Simulation summary

B8 Hf5 Mg3 [P-3m1, #164], (0001) face | r2SCAN meta-GGA | surface energy: 0.76 J/m²
In1 Mg1 O2 [Cmmm, #65] | r2SCAN meta-GGA | computed band gap: 1.35 eV
InRhTiO5 [P-1] | r2SCAN meta-GGA | volume: 11.6 Å³ per atom
Ba1 Se4 V1 [Pna21, #33] | r2SCAN meta-GGA (remark: the magnetic order is undecided) | largest atomic moment: 1.28 μB | magnetisation: 0.00 T
Ba2 Cu2 Nd2 O11 Ti2 [P4/mmm, #123] | r2SCAN meta-GGA (remark: 4f moments left out) | magnetic moment: 0.00 μB per atom
Co1 Fe1 Li4 S4 [P-42m, #111] | r2SCAN meta-GGA | volume: 16.6 Å³ per atom
Ge1 H3 K5 N2 O3 [P-1, #2] | r2SCAN meta-GGA | density: 2.58 g/cm³ | cohesive energy: 3.45 eV/atom
As2 Cs2 Ni1 [Pmma, #51] | HSE06 hybrid DFT | computed band gap: 1.63 eV
B2 Cr1 [I41/amd, #141] | r2SCAN meta-GGA | shear modulus: 197 GPa | Young's modulus: 473 GPa; vs measured: B2 Cr1 (P6/mmm): shear modulus = 175 GPa (single crystal, 300 K, rectangular parallelepiped resonance), Young's modulus = 540 GPa
Co4 Ge1 Nb5 [Cm, #8] | r2SCAN meta-GGA | density: 8.82 g/cm³ | energy above competing phases: 54 meV/atom | cohesive energy: 5.68 eV/atom | states at Fermi level: 0.75 per eV per atom
Ga2 S4 Zn1 [P-42m, #111] | the RPA on two polymorphs | correction by the RPA to the energy above the start: 0.0 meV per atom | energy above the start by the RPA: 0.0 meV per atom
LuTaOs4Sn2 [P4/mmm], (112) surface | r2SCAN meta-GGA | work function: 4.50 eV
Sn5Ge4 [C2/m] | r2SCAN meta-GGA | volume: 29.5 Å³ per atom
Hf25Zr6FeC32 [Pm-3m] | r2SCAN meta-GGA | magnetic moment: 0.05 μB per atom
C1 Mn2 V1 [Pnma, #62], (001) face | r2SCAN meta-GGA | work function: 4.21 eV
Au6 Mn1 Zn1 [Cm, #8] | r2SCAN meta-GGA | density: 16.07 g/cm³ | energy above competing phases: 19 meV/atom | cohesive energy: 3.33 eV/atom | states at Fermi level: 0.26 per eV per atom
VSeF2 [P21] | r2SCAN+U+rVV10 (remark: the magnetic order is undecided) | largest atomic moment: 2.27 μB | magnetisation: 0.00 T | lead of parallel spins over the best other order: -3 meV per magnetic atom
Mg4 O5 V1 [I4/mmm, #139] | r2SCAN+U | largest atomic moment: 2.17 μB | magnetisation: 0.00 T | lead of parallel spins over the best other order: -208 meV per magnetic atom
Pt1 Ta6 [R-3m, #166] | r2SCAN meta-GGA | volume: 17.4 Å³ per atom
Cr2AlC MAX phase [P63/mmc] | r2SCAN meta-GGA | computed band gap: 0.00 eV; vs measured: band gap = 0 eV (a metal, no gap)
Mg1 Mo1 O3 [Cmcm, #63] | r2SCAN+U | magnetic moment: 0.00 μB per atom
Co1 Hf1 N3 Y1 [Pmmn, #59] | r2SCAN meta-GGA | density: 8.86 g/cm³ | cohesive energy: 6.14 eV/atom | states at Fermi level: 0.289 per eV per atom
Bi1 Ga1 Mg1 [P3m1, #156] | r2SCAN+rVV10 | computed band gap: 0.00 eV
rutile SnO2, (110) face | r2SCAN meta-GGA | ionization energy: 7.68 eV; vs measured: SnO2 (P42/mnm): ionisation energy = 8.6 eV
K3 Sb2 Sm1 [I-42d, #122] | HSEsol | formation energy: -0.68 eV per atom
N1 O2 Y1 Zr1 [Pna21, #33] | HSE06 hybrid DFT | computed least direct gap: 4.31 eV | computed band gap with spin-orbit coupling: 4.23 eV
Co1 K3 Sn4 [Pmmn, #59], double counting: fixed, bands: pbesol, kelvin: 600 | PBEsol+DMFT at 600 K with a fixed double counting, paramagnetic | paramagnet's gap by DMFT: 0.0 eV | paramagnet's largest lasting local moment along one axis by DMFT: 1.89 μB | largest instantaneous local moment along one axis by DMFT: 1.97 μB
Mo9 Si1 [I41/a, #88] | r2SCAN meta-GGA | density: 9.69 g/cm³ | energy above competing phases: 83 meV/atom | cohesive energy: 5.58 eV/atom | states at Fermi level: 0.61 per eV per atom
Cs1 N2 Nb1 [Fd-3m, #227], (111) face | r2SCAN meta-GGA | surface energy: 1.17 J/m²
O6 Pt1 Zr2 [P42/mnm, #136] | HSE06 hybrid DFT | Young's modulus in HSE06: 245 GPa | shear modulus in HSE06: 92 GPa | bulk modulus: 233 GPa
Mn4 Nb1 P5 [P-6m2, #187], double counting: fixed, bands: r2scan, kelvin: 600 | r2SCAN+DMFT at 600 K with a fixed double counting | magnetic ions' share of the states at the poorer edge of the gap by DMFT, taken as 0 if there is no gap or a wide band sets it: 0.00 %
Ti2O3(NO3)2 [P-1] | r2SCAN+U+rVV10 | density: 2.65 g/cm³